Calculated properties

crystal	space group	theory	result	measured
Li3TaSe4	P-43m	HSE06	calculated smallest valence-to-conduction band separation at the same k-point 3.79 eV	-
Tl4Al3Ge3O12I	#218	r²SCAN	calculated smallest valence-to-conduction band separation at the same k-point 3.70 eV	-
SrZrN2	#129	r²SCAN	calculated smallest valence-to-conduction band separation at the same k-point 1.70 eV	-
KMgRhF6	#62	HSE06	calculated smallest valence-to-conduction band separation at the same k-point 3.66 eV	-
K2Ca(CO3)2	P-3m1	HSE06	calculated smallest valence-to-conduction band separation at the same k-point 6.02 eV	-
Sr2MgH6	P-3m1	HSE06	calculated smallest valence-to-conduction band separation at the same k-point 4.15 eV	-
chlorogermane (GeH3Cl)	#36	HSE06	calculated smallest valence-to-conduction band separation at the same k-point 6.16 eV	-
copper germanium sulfide (Cu2GeS3)	#36	HSE06	calculated smallest valence-to-conduction band separation at the same k-point 0.54 eV; ρ_calc 4.39 g/cm^3; energy above the lowest-energy combination of other phases 21 meV per atom	Cu2GeS3 (Cc): band gap 1.65 eV (powder, 295 K, quantum-efficiency edge); Cu2GeS3 (β, cubic, F-43m): density 4.45 g/cm³ (experimental)